Calculated properties

With r2SCAN+SOC, we obtain for hafnium titanium nitride (HfTi₅N₆) (P4/mmm) a calculated band gap of 0.00 eV.

Calculations on strontium magnesium silicide (Sr₇MgSi₄) (P-43m) with Hartree-Fock yield a calculated band gap of 5.21 eV.

Calculations on titanium aluminum carbide (Ti₆Al₂C) (P4/mmm) with HSE06 yield a calculated band gap of 0.00 eV.

With DD-PBE0, we obtain for indium gallium aluminum antimonide (InGa₂Al₃Sb₆) (Pmm2) a calculated band gap of 0.83 eV.

When GaAs0.4P0.6 (alloy, F-43m) at ambient pressure is measured, the band gap is 2.1 eV (300 K). Calculations on Ga5P3As2 (Cm) (at 2 GPa) with HSE06 yield a calculated band gap of 2.04 eV.

With PBEsol, we obtain for the Pt-Rh-Cu-Al compound Pt₃RhCu₂Al₆ (I4mm) (biaxially strained by +1% in the (001) plane) a calculated band gap of 0.00 eV.

Calculations on strontium hafnium sulfide (Sr₂Hf₃S₈) (C2/m) with LDA yield a calculated band gap of 1.40 eV.

In the lab, Ca3GeO (Imma) shows a band gap of 0.8 eV (powder, diffuse reflectance). With HSE03, we obtain for Ca3GeO (Imma) a calculated band gap of 0.49 eV.